Q: What does PBEsol give for Ba₅InSi₂ in I4/mcm, tetragonal?
A: The D(E) averaged from about 0.4 eV below to about 0.4 eV above EF is 0.885 states/eV per atom.

Q: What does TM give for Re substituting for Pd (Re_Pd) in Cu3Au-type PdCu₃ (1-in-8 replacement) (remark: doubtful: it includes the strain energy of another functional's geometry)?
A: The substitutional energy is 2.56 eV.

Q: What does rVV10 give for a 2D sheet of IrPt₂S₆ in C2/m, monoclinic (layer count 1)?
A: The D(E) averaged from about 0.2 eV below to about 0.2 eV above EF is 0.733 states/eV per atom.

In the lab, MnCoGe (P63/mmc) shows an ordered moment of 2.4 μB (hexagonal Ni2In-type, for Mn, NMR).
Task: estimate the v2-sregTM result for MnCoGe in P63/mmc.
Answer: D(E) averaged from about 0.4 eV below to about 0.4 eV above EF 0.719 states/eV per atom, degree of spin polarisation around EF -10.00 % and maximum spin magnetic moment on a single atom 2.687 Bohr magnetons

Task: estimate the MACE-MPA-0 (machine-learned potential) result for BaPb3 in R-3m.
Answer: volume per atom 35.0 Å^3/atom

Task: estimate the WC result for MnZnGa2 in P4/mmm.
Answer: D(E) averaged from about 0.4 eV below to about 0.4 eV above EF 0.315 states/eV per atom and maximum spin magnetic moment on a single atom 3.148 Bohr magnetons

Task: estimate the PBEsol result for Sr3VPO8 in R3m.
Answer: formation energy from the elements -2.97 eV/atom

Task: estimate the r2SCAN+D3(BJ)-ATM result for a MgBiO₃(112̄0) slab in R3̄, rhombohedral (slab thickness = 11.1 Å).
Answer: EA 4.61 eV

Experiment gives TiO2 (I41/amd) a band gap of 3.2 eV (anatase, bulk value).
Task: estimate the WC result for anatase TiO₂ in I4₁/amd, tetragonal.
Answer: calculated width of the largest electronic gap close to EF 2.120 eV and calculated ε(lowest unoccupied) − ε(highest occupied) 2.120 eV

Measurements on undoped LaAlO3 (rhombohedral perovskite, R-3c) find a band gap of 5.5 eV (single crystal, 300 K, VUV optical absorption).
Task: estimate the HSE12s result for In substituting for Al (In_Al) in LaAlO₃ in Imma, orthorhombic (1-in-12 replacement).
Answer: calculated width of the largest electronic gap close to EF 5.498 eV and calculated ε(lowest unoccupied) − ε(highest occupied) 5.498 eV

Task: estimate the PET-OMat-S (machine-learned potential) result for a K₂SrZn₂S₄(010) slab in C2/m, monoclinic (slab thickness = 8.0 Å).
Answer: surface energy per unit area 0.49 J m-2

Q: What does MACE-MPA-0+D3(BJ) (machine-learned potential) give for Ga₇AlTe₃Se₅ in P3m1, trigonal?
A: The bulk elastic modulus is 34 GPa.